Compound, Symmetry, Case, Method, Remark, Result, experiment
Hg2CrO5, P-1, -, "r2SCAN+U+rVV10, harmonic", -, "lowest optical phonon at Γ (negative if imaginary) by r2SCAN+U 43 cm⁻¹; highest phonon at Γ without the LO shift by r2SCAN+U 937 cm⁻¹; lowest phonon among the waves that double the cell (negative if imaginary) by r2SCAN+U 12 cm⁻¹; most imaginary phonon (negative, or 0 if there is none) by r2SCAN+U 0 cm⁻¹; top of the phonon spectrum by r2SCAN+U 974 cm⁻¹; mean phonon frequency by r2SCAN+U 337 cm⁻¹", -
SrRuIr₂B₂, "Cmmm, #65", (010) face, r2SCAN, -, surface energy 2.16 J/m², -
NiPdO4, Fdd2, -, r2SCAN+rVV10, -, formation energy -0.66 eV per atom, -
CoRhO₂(OH)₂, "Pm, #6", -, r2SCAN+rVV10, -, formation energy -1.16 eV per atom, -
Tm₂TeS₂, "Immm, #71", -, r2SCAN+rVV10, 4f moments left out, net magnetic moment 0.00 μB per atom, -
La3Bi, Pm-3m, -, PBE, -, net magnetic moment 0.00 μB per atom, -
ScMg₃, "P4/nmm, #129", -, r2SCAN, the magnetic order is undecided, net magnetic moment 0.08 μB per atom, -
GdAlSi, P-6m2, face: (0 0 1), "PET-OMat, on slabs that it relaxed and DFT didn't", -, "mean surface energy of the equilibrium shape, from slabs that a learned potential alone relaxed 0.88 J/m²; share of the equilibrium shape on its main form of face, from slabs that a learned potential alone relaxed 53 %; flatness of the equilibrium shape, from slabs that a learned potential alone relaxed 1; elongation of the equilibrium shape, from slabs that a learned potential alone relaxed 1.13; sphericity of the equilibrium shape, from slabs that a learned potential alone relaxed 0.94; share of the equilibrium shape on {001}, from slabs that a learned potential alone relaxed 6 %", -
HfNi₂Si₂, "I4/mmm, #139", -, r2SCAN, -, volume 13.3 Å³ per atom, -
Al₅Ga₃₁N₃₆:Mg, -, -, HSE06 momentum matrix elements and transition energies, -, radiative electron capture coefficient 1.60 10⁻¹³ cm³/s, -
BaSi₂, "P6/mmm, #191", (112̄0) face, PBE, -, surface energy 0.35 J/m², -
Cs₂LiScCl₆, "P3̄m1, #164", -, r2SCAN+rVV10, -, net magnetic moment 0.00 μB per atom, -
ZnPdF₆, "R3̄, #148", -, r2SCAN+rVV10, -, density 5.08 g/cm³; energy above competing phases -80 meV/atom; cohesive energy 3.36 eV/atom, "density 4.9 g/cm³ (LiSbF6 type, X-ray)"
LiMgF₃, "R3c, #161", -, r2SCAN, -, bulk modulus 83 GPa, -
K₃Ir₄Ge₄, "I4̄3m, #217", (110) face, r2SCAN+rVV10, -, work function 2.51 eV, -
Ca2ZnN2, I4/mmm, -, r2SCAN, -, calculated least direct gap 1.37 eV, "smallest direct gap 1.9 eV (crystalline Ca2ZnN2, powder)"
RbIrGe, Cmcm, -, r2SCAN, -, volume 33.5 Å³ per atom, -
tetragonal Ta₅Si₃, -, -, r2SCAN+rVV10, -, volume 15.7 Å³ per atom, volume 15.44 Å³/atom (diffraction)
Na2RuZnH6, Fm-3m, -, r2SCAN, -, net magnetic moment 0.00 μB per atom, -
ReO3F, Cmc21, -, r2SCAN+rVV10, -, net magnetic moment 0.00 μB per atom, -
La2Ir2Ga, Cmce, -, r2SCAN, -, net magnetic moment 0.00 μB per atom, -
hexagonal perovskite Ba₃MgSb₂O₉, -, -, r2SCAN, -, volume 14.3 Å³ per atom, volume 14.21 Å³/atom (diffraction)
"Al2O3: α-Al2O3 with 3 H added, in charge state +1, structure 6cdb95", -, -, r2SCAN, -, energy from the start -1.05 eV, -
Ag(100)|MgO|NiO|ZnO at −1.3% strain, -, -, PBE, -, work function 3.50 eV; ordering energy 197 meV; work of separation 0.379 J/m², -